Formula, Space group, Case, experiment, Functional, Result
Lu3Cu3SeS5, "P31m, No. 157", -, -, PET-OMat-S (machine-learned potential), c44 29.00 GPa; polycrystalline Poisson's ratio ν (Hill average) 0.300; longitudinal sound speed in the polycrystalline material 4.371 km s⁻¹; shear sound speed (polycrystalline) 2.334 km s⁻¹; Debye temperature from elastic constants 285.6 K
Sr2ReCdO6, Fm-3m, -, -, DFT-PBEsol, G_VRH 28.05 GPa; aggregate Young's modulus Y (VRH) 78.86 GPa; c11 224.2 GPa; c12 96.49 GPa; c44 14.97 GPa; largest on-site spin moment 0.409 μ_B
Gd2C, R-3m, -3% uniaxial strain along [0001], "unstrained Gd2C (anti-CdCl2-type layered rhombohedral, R-3m): saturation moment per atom 5.2 μB (single crystal, 2 K, vibrating sample magnetometry)", DFT-PBEsol, magnetic moment per atom 5.12 μ_B/atom
Fe2Co3Cu3, P-4m2, -, -, PET-OMat-S (machine-learned potential), E_f 0.10 eV per atom
wolframite indium tantalate, "P2/c, No. 13", [100] axis strained uniaxially by -1%, unstrained InTaO4 (P2/c): volume 11.98 Å³/atom (diffraction), PET-OMat-S (machine-learned potential), V/N 12.5 Å³ per atom
ScSb3Se4Te2, "Cm, No. 8", -, -, HSE06+D3, V/N 29.1 Å³ per atom
NdRh6Ge4, "P-6m2, No. 187", under an applied pressure of 16 GPa, -, LDA (VWN), DOS within ~0.4 eV of E_F 1.891 states/eV per atom
Ru5NiSi6, C2/m, -, -, DFT-PBEsol, ρ_calc 8.318 g/cm3; mean NN distance 2.480 Å; lattice constant a 12.24 Å; b-axis length 4.110 Å; c lattice constant 7.074 Å; cell angle beta (conventional cell) 124.7 °